Crystal, Space group, Case, Theory, Remark, Result, measured
Mg4H2O5, P-3m1, "sheet, 1 layer", DFT-LDA, -, calculated minimum direct band gap 2.708 eV, -
SiC3, No. 44, -, PET-OMat-S (machine-learned potential), -, isotropic shear modulus μ (Hill approximation) 217.8 GPa; E_VRH 508.1 GPa; alloy formation energy referenced to the P63/mmc phases of silicon and carbon 297.3 meV atom⁻¹; Poisson's ratio from the Hill-averaged bulk and shear moduli 0.167; Vickers hardness (empirical model) 32.88 GPa; isotropic aggregate V_P 12.91 km s⁻¹, -
GaCo, -, "(110) film, about 12 Å thick, with Hf for the outermost Ga", DFT (PBE), -, average nearest-neighbor distance ⟨d_NN⟩ 2.475 Å; minimum distance d_min from a substitution site to any atom in the rest of the slab 2.530 Å, -
In2AlSb3, No. 119, "point defect Pb_Al, 1 out of 5", DFT (PBEsol), -, calculated electronic gap between occupied and empty levels 0.000 eV, -
B4P3N, No. 186, -, SevenNet-l3i5 (machine-learned potential), -, C44 111.1 GPa; ω_max(Γ) of the simulation cell 959.4 cm-1; energy relative to the composition-weighted average of BN and BP in their P63mc forms 335.7 meV atom⁻¹; Poisson's ratio from the Hill-averaged bulk and shear moduli 0.214; Vickers hardness (empirical model) 18.66 GPa; isotropic aggregate V_P 10.58 km s⁻¹, -
α-quartz silica(10-10) slab, No. 152, 7.2 Å thick, HSE06@PBE, -, calculated minimum direct band gap 3.902 eV, "bulk SiO2 (P42/mnm): optical gap = 8.75 eV (single crystal, 290 K, optical absorption threshold)"
CuPt-ordered GaAlAs2, R3m, -, DFT-LDA, -, V/N 22 Å^3/atom, -
Al4PSb3, Amm2, -, DFT-LDA, -, V/N 26 Å^3/atom, -
rock-salt zirconium nitride(001) slab, -, 11.5 Å thick, DFT-LDA, -, E_vac − E_F 2.6 eV, ZrN (Fm-3m): work function = 3.9 eV
monoclinic hafnium oxide, No. 14, "point defect V_Hf^{0}, in the oxygen-rich limit, using a cell of 24 atoms", WC, doubtful: it includes the strain energy of another functional's geometry, defect formation enthalpy ΔH_f 5.6 eV, -
SnGeSi6O16, No. 69, -, rigid-ion Morse (force field), -, V/N 9 Å^3/atom, -
InGaAl5PAs6, No. 8, -, GFN1-xTB (tight binding), -, isotropic shear modulus μ (Hill approximation) 26.48 GPa; E_VRH 69.86 GPa; ω_max(Γ) of the simulation cell 423.0 cm-1; Poisson's ratio from the Hill-averaged bulk and shear moduli 0.319; Vickers hardness (empirical model) 3.998 GPa; isotropic aggregate V_P 4.854 km s⁻¹, -
MgZnSn2O6, No. 146, -, DFT (PBE), doubtful, hole eff. mass (directional harmonic avg.) 2.270 m_e, -
HfW2CrN2, No. 99, -, PET-OMat-S (machine-learned potential), -, incompressibility 289 GPa, -
monoclinic Li2MnO3, -, "point defect F_O (site 2 of 2), 1 out of 18", r2SCAN meta-GGA, -, total magnetization of the cell 1 μ_B; max. atomic spin moment m_s 3.163 μ_B, -
trirutile magnesium antimonate, -, -, DFT (PBEsol), -, formation energy from the elements -1.8 eV/atom, "formation enthalpy = -1743 kJ/mol (bystromite (tetragonal), powder, 298.15 K, high-temperature oxide melt solution calorimetry)"
Sr8GaHg7, No. 227, long dopant–dopant distance, PW91, -, D(E) averaged from about 0.4 eV below to about 0.4 eV above E_F 0.658 states/eV per atom, -
AgTlSe, Pnma, "(010) surface, 6.9 Å film", r2SCAN meta-GGA, -, average nearest-neighbor distance ⟨d_NN⟩ 2.738 Å; film thickness (nucleus to nucleus) 4.957 Å; shortest interatomic distance 2.585 Å, -
BaSrTiSnO6, No. 216, -, DFT-LDA, doubtful: the cell and its end members may not have kept one structure, energy relative to the composition-weighted average of Ba2TiSnO6 and Sr2TiSnO6 in their Fm-3m forms 6.073 meV atom⁻¹, -
AgRhO2(10-10) slab, No. 194, 7.9 Å thick, DFT (PBEsol), -, ionization potential 4.7 eV, -
Li3As (lithium arsenide), No. 221, -, DFT (PBEsol), -, V/N 15 Å^3/atom, Li3As (P63/mmc): volume = 16.27 Å³/atom (diffraction)
HfZrN2, P-6m2, "neutral Hf vacancy, 36-atom cell, from the pure elements", DFT (PBE), -, defect formation enthalpy ΔH_f 3.8 eV, -
InGaAs2(11-20) slab, No. 156, 8.3 Å thick, r2SCAN meta-GGA, -, average nearest-neighbor distance ⟨d_NN⟩ 2.496 Å; film thickness (nucleus to nucleus) 7.071 Å; shortest interatomic distance 2.394 Å, -
chalcopyrite copper indium sulfide(110) slab, No. 122, 3.9 Å thick, DFT-LDA, -, conduction band minimum below the vacuum level 4.2 eV, "CuInS2 (chalcopyrite, I-42d): electron affinity = 4.04 eV"